First-principles data

Within LDA, SnAgAu2 (space group P4/mmm) is found to have a mean atomic volume of 18.0 Å³ per atom.
ZnAu2MgBa (space group I-4m2) was studied in r2SCAN-L, where its average DOS within approximately ±0.2 eV of the Fermi level equals 0.417 states/eV per atom.
MgRbAsCl6 (space group P312) was studied in r²SCAN, where its static ε_r equals 11.3.
Within TM, TaHf2Se3Te3 (space group P3m1) ((0001) biaxial strain, ε_∥ = -4.5%, ε_⊥ = 0) (remark: doubtful) is found to have an average DOS within approximately ±0.2 eV of the Fermi level of 0.445 states/eV per atom.
Within optB88-vdW, HfSe2Cl2 (space group P-1) (remark: doubtful) is found to have a hole eff. mass (directional harmonic avg.) of 2.168 m₀.
Within PET-MAD-S 1.6 (machine-learned potential), CuLaMgP2 (space group P3m1) is found to have a mean atomic volume of 20.7 Å³ per atom.
PtTiSi (space group P63mc) was studied in TPSS, where its ΔE_f equals -0.92 eV per atom.
Within r²SCAN, Rb2NbMnF6 (space group Fm-3m) is found to have a mean atomic volume of 16.0 Å³ per atom.
Experiment gives HgSe (F-43m) a band gap of 0.0 eV (zero-gap material). Within HSE06, HgSe (space group Pmmn) is found to have a computed band gap of 0.38 eV.
Within PBEsol, Ba6BiSb2Br3 (space group C2/m) (remark: doubtful) is found to have a one-third of the trace of the high-frequency dielectric tensor of 7.546 and a directionally averaged long-wavelength refractive index of 2.747.
Within AM05, CrAl (space group Pm-3m) (remark: not the ground state) is found to have an average DOS within approximately ±0.2 eV of the Fermi level of 0.543 states/eV per atom, a mean Fermi speed of 3.661 10⁵ m/s, a spin polarisation in the vicinity of the Fermi level of -23.54 % and a maximum local spin moment of 2.515 Bohr magnetons.
InGa2TeSe2 (space group P3m1) was studied in r2SCAN+D3(BJ) (remark: without LO-TO splitting), where its highest Γ-point phonon frequency equals 293 cm-1.
TiNbMoRu (space group F-43m) was studied in r²SCAN (remark: without LO-TO splitting), where its highest Γ-point phonon frequency equals 265 cm-1.
Within HSE06, CdRuMg2 (space group Imm2) is found to have a computed band gap of 0.00 eV.
Ta7NbMo4 (space group I4/mmm) was studied in PBEsol, where its average DOS within approximately ±0.4 eV of the Fermi level equals 0.923 states/eV per atom, its G_VRH equals 69.82 GPa, its Hill-averaged Young's modulus equals 190.0 GPa, its maximum zone-centre phonon frequency ω_max of the modelled cell equals 230.7 cm-1, its alloy formation enthalpy from the P4/mmm parent compounds Ta2Mo and Nb2Mo equals 5.409 meV per atom and its Poisson's ratio from the Hill-averaged bulk and shear moduli equals 0.361.
As measured, SbOF (Pnma) has a volume of 16.62 Å³/atom (diffraction). Within r²SCAN, SbOF (space group R-3m) is found to have a mean atomic volume of 15.5 Å³ per atom.
W8SiGe3 (space group P422) was studied in r²SCAN, where its ΔE_f equals 0.23 eV per atom.
In the lab, unstrained C (Fd-3m) shows a refractive index of 2.418 (at 589 nm). Within HSE06+BSE, cubic diamond (C) (uniaxial strain ∥ [111]: +2.4%) is found to have an index of refraction at 589 nm (excitons included) of 2.517.
Within evGW0@r2SCAN, BiSb3SeTe5 (space group Cm) is found to have a computed band gap of 0.34 eV.
Within PBEsol, ordered Rb0.5Cs0.5ZnAs (space group P-3m1) is found to have a ΔE_f of -0.42 eV per atom.
MoCs2OF5 (space group I4mm) was studied in DD-r2SCANH, where its maximum local spin moment equals 0.568 Bohr magnetons.
Al2W2Ti (space group P4/mbm) was studied in r²SCAN, where its density ρ equals 10.13 g cm⁻³, its nearest-neighbor distance averaged over all atoms equals 2.521 Å, its lattice constant a equals 6.724 Å, its lattice parameter c equals 3.404 Å and its average distance from the W site to its 6 nearest neighbors equals 2.622 Å.
Within PET-MAD-S 1.6 (machine-learned potential), Cs2SrSnTe4 (space group I-42m) is found to have a G_VRH of 5.77 GPa, a Hill-averaged Young's modulus of 15.32 GPa, an elastic tensor component C11 of 26.60 GPa, an elastic tensor component C12 of 5.34 GPa, an elastic tensor component C13 of 8.87 GPa and an elastic tensor component C33 of 36.66 GPa.
ordered Cd0.5Zn0.5Se0.5Te0.5 (space group P3m1) ((0001) biaxial strain, ε_∥ = -4.5%, ε_⊥ = 0) was studied in Stillinger-Weber (force field), where its strain energy equals 54.41 meV per atom and its mean in-plane stress σ_∥ (positive = tensile) equals -8.359 GPa.